DFT results

We ran r2SCAN meta-GGA on triclinic lanthanum rhodium carbide (La₂Rh₃C₂) in P1 and found that its V/N is 16.8 Å³/atom.
We ran r2SCAN meta-GGA on LiLaHf2N4 in Immm (no spin) and found that its V/N is 12.6 Å³/atom.
We ran r2SCAN+U+rVV10 on triclinic Co₃O₅Te in P1 and found that its V/N is 12.4 Å³/atom.
Experimentally, Co2TiSn (Fm-3m) has a volume of 13.96 Å³/atom (diffraction). When Heusler Co2TiSn in Fm-3m is calculated with r2SCAN meta-GGA, the V/N is 13.9 Å³/atom.
When trigonal ordered CuTe₀.₂S₀.₈ in P3̄m1 is calculated with r2SCAN+rVV10, the V/N is 17.9 Å³/atom.
When Sc2Fe3Co in R-3m is calculated with r2SCAN meta-GGA, the V/N is 14.5 Å³/atom.
When hexagonal europium dysprosium silicide (Eu₃Dy₂Si₃) in P6₃/mcm is calculated with r2SCAN meta-GGA, the V/N is 26.9 Å³/atom.
We ran r2SCAN+rVV10 on GaGeCO6 in P-1 and found that its V/N is 13.9 Å³/atom.
We ran r2SCAN+U+rVV10 on orthorhombic MnZnGeO₄ in Pnma and found that its V/N is 11.6 Å³/atom.
When rhombohedral tin silicide (Sn₅Si) in R3̄m is calculated with r2SCAN meta-GGA, the V/N is 25.6 Å³/atom.
When ScAl3O6 in Pca21 is calculated with r2SCAN meta-GGA, the V/N is 10.1 Å³/atom.
We ran r2SCAN meta-GGA on orthorhombic V-Zn-Sn compound V₂ZnSn₂ in Amm2 and found that its V/N is 19.4 Å³/atom.
When triclinic copper niobium oxide (Cu₃NbO₄) in P1̄ is calculated with r2SCAN meta-GGA, the V/N is 13.2 Å³/atom.
When rhombohedral NbO₄C in R3̄m is calculated with r2SCAN+rVV10, the V/N is 13.3 Å³/atom.
When tetragonal scandium ruthenium nitride (ScRuN) in P4/mmm is calculated with r2SCAN meta-GGA, the V/N is 12.3 Å³/atom.
When triclinic niobium vanadium selenide (Nb₂VSe₉) in P1̄ is calculated with r2SCAN+rVV10, the V/N is 21.2 Å³/atom.
When monoclinic barium copper cobalt nitride (Ba₂CuCoN₂) in P2/c is calculated with r2SCAN meta-GGA, the V/N is 20.6 Å³/atom.
We ran r2SCAN+rVV10 on Fe4CoNiPd2Al8 in P3m1 and found that its V/N is 13.7 Å³/atom.
Experimentally, NiTe2O5 (Pnma) has a volume of 14.20 Å³/atom (diffraction). We ran r2SCAN+U on NiTe2O5 in Pnma and found that its V/N is 14.4 Å³/atom.
When InGa2AlO6 in Pmma is calculated with r2SCAN meta-GGA, the V/N is 10.5 Å³/atom.
We ran r2SCAN meta-GGA on orthorhombic Sr₅GeP₂ in Cmcm (spin-restricted) and found that its V/N is 31.4 Å³/atom.
When trigonal magnesium titanium telluride (MgTiTe) in P3m1 is calculated with r2SCAN+rVV10, the V/N is 27.3 Å³/atom.
When monoclinic strontium zirconium vanadium nitride (SrZr₂VN₅) in P2₁/c is calculated with r2SCAN+rVV10, the V/N is 14.0 Å³/atom.
We ran r2SCAN meta-GGA on cubic Mn-Pd compound MnPd₇ in Fm3̄m and found that its V/N is 14.9 Å³/atom.